## NaH in Fm-3m
DFT (r2SCAN) results
volume per atom: 14 A^3/atom
measured: volume = 14.53 Å³/atom (diffraction)

## B2 CoAl, +1% uniaxial strain parallel to [001]
DFT (r2SCAN) results
ρλ product along [001]: 17.95 10⁻¹⁶ Ω m²
strain energy: 0.999 meV atom⁻¹
uniaxial stress σ (positive in tension): 2.546 GPa

## rutile GeO2 in P4_2/mnm, tetragonal, biaxially strained by +3% in the (001) plane, cell otherwise fixed
rigid-ion Morse (force field) results
strain energy: 28.56 meV atom⁻¹
mean in-plane stress σ_∥ (positive = tensile): 14.58 GPa

## rhombohedral KNbO3 in R3m, rhombohedral, biaxially strained by -2.25% in the (0001) plane, cell otherwise fixed
HSE06@PBE results
computed band gap: 3.8 eV

## delta-HfN, P = 1.5 GPa
DFT-PBEsol results
unit cell dimension a: 4.494 angstrom
density: 14.09 g cm⁻³
mean distance to the closest neighbouring atom: 2.247 angstrom
shortest bond length from Hf to its first coordination sphere: 2.247 angstrom
longest Hf–X distance (X = first-shell neighbor): 2.247 angstrom
volume change: -0.521 %
measured: HfN (cubic, Fm-3m) at ambient pressure: density = 13.94 g/cm³ (theoretical density); HfN (fcc, Fm-3m) at ambient pressure: a = 4.518 Å

## hexagonal close-packed Zn
MACE-MPA-0 (machine-learned potential) results
volume per atom: 15 A^3/atom
measured: volume = 15.21 Å³/atom (diffraction)

## Zr2TiN3 in P-3m1
WC results
enthalpy of formation: -2.2 eV atom⁻¹

## hexagonal TiNb2C in P6_3/mmc, hexagonal
DFT-PBEsol results
remark: without LO-TO splitting
highest Γ-point phonon frequency: 630 cm^-1

## niggliite (PtSn)
DFT (LDA) results
volume per atom: 20 A^3/atom
measured: volume = 19.91 Å³/atom (diffraction)

## Zn4Te3O in P-43m
PET-OMat-S (machine-learned potential) results
volume per atom: 24 A^3/atom

## cubic ordered K0.5Li0.5 in Pm-3m, cubic
DFT-PBEsol results
density of states within about 0.4 eV of the Fermi energy: 0.635 states/eV per atom
G_H: 2.27 GPa
Hill-averaged Young's modulus: 6.07 GPa
largest normal-mode wavenumber at the simulation cell's Brillouin-zone center: 168.3 cm^-1
ΔE_mix vs. Im-3m K and Im-3m Li: 165.3 meV atom⁻¹
Poisson's ratio ν_H in the Hill approximation: 0.339

## CdPbSe2 in P-4m2
DFT-PBEsol results
electron effective mass m*: 0.29 mₑ

## AgCuAl2 in P4/mmm
PET-OMat-S (machine-learned potential) results
G_H: 20.10 GPa
Hill-averaged Young's modulus: 56.23 GPa
elastic stiffness constant C11: 154.4 GPa
elastic stiffness constant C12: 58.44 GPa
elastic stiffness constant C13: 76.27 GPa
elastic stiffness constant C33: 107.2 GPa

## AlH3 in R-3c
LDA (VWN) results
directional harmonic mean hole mass ⟨1/m_h*⟩⁻¹: 1.028 mₑ

## tetragonal B2PSb in P-4m2, tetragonal, P = 2 GPa
DFT-PBEsol results
remark: without LO-TO splitting
highest Γ-point phonon frequency: 714 cm^-1

## orthorhombic ordered Mo0.5W0.5Si2 in Cmmm, orthorhombic
PET-OMat-S (machine-learned potential) results
lowest optical-branch frequency at the BZ center (negative for an imaginary mode): 182.2 cm^-1

## tetragonal Ta3Ru2Ga in P4/mmm, tetragonal
MACE-MPA-0 (machine-learned potential) results
volume per atom: 16 A^3/atom

## L11 PtCu, +3% uniaxial strain parallel to [0001]
DFT-PBEsol results
⟨v_F⟩: 7.824 10⁵ m/s
Drude plasma energy ħω_p averaged over directions: 7.178 eV
unscreened plasma energy in the basal plane: 7.905 eV
Drude ħω_p (c-axis component): 5.441 eV
orientation-averaged ρλ product: 7.961 10⁻¹⁶ Ω m²
ρ_0λ within the basal plane: 6.774 10⁻¹⁶ Ω m²

## tetragonal ordered HfTa0.5Nb0.5C2 in P4/mmm, tetragonal
MACE-MPA-0 (machine-learned potential) results
remark: without LO-TO splitting
highest Γ-point phonon frequency: 661 cm^-1

## GaN, -2% uniaxial strain parallel to [0001]
DFT-PBEsol results
remark: doubtful
average strain perpendicular to the loading direction: 0.423 %

## YScInN3 in P3m1
WC results
remark: doubtful
directional harmonic mean hole mass ⟨1/m_h*⟩⁻¹: 0.418 mₑ

## tetragonal NiCoSi2 in P4/mmm, tetragonal, keeping the RuCoSi2 lattice
DFT (LDA) results
computed band gap: 0.0 eV

## orthorhombic ordered Ge0.5Si0.5O2 in Cmmm, orthorhombic
DFT-PBEsol results
θ_D from the mean sound velocity: 908.3 K

## TiAl3-type TaGa3, keeping the TaAl3 lattice
DFT-PBEsol results
bulk modulus K: 133 GPa

## GaAs, uniaxially strained by +2.4% along [110], zero transverse strain
DFT-PBEsol results
lowest optical-branch frequency at the BZ center (negative for an imaginary mode): 251.7 cm^-1

## cubic TiWRuAl in F-43m, cubic
AM05 results
volume per atom: 15 A^3/atom

## K2S in Fm-3m
HSE06@PBE results
computed band gap: 3.4 eV

## rhombohedral BAlSb2 in R3m, rhombohedral
DFT (LDA) results
volume per atom: 23 A^3/atom

## cubic Si3NbN4 in Pm-3m, cubic
DFT-PBEsol results
volume per atom: 10 A^3/atom

## hexagonal Be in P6_3/mmc, hexagonal
DFT-PBE results
ρλ product along [001]: 25.83 10⁻¹⁶ Ω m²

## NiAs-type PtSb
DFT-PBE results
density of states within about 0.2 eV of the Fermi energy: 0.442 states/eV per atom
⟨v_F⟩: 8.045 10⁵ m/s

## cubic Mg2Sn, biaxially strained by -1.5% in the (001) plane
DFT (r2SCAN) results
volume per atom: 25 A^3/atom
measured: unstrained Mg2Sn (Fm-3m): volume = 25.80 Å³/atom (diffraction)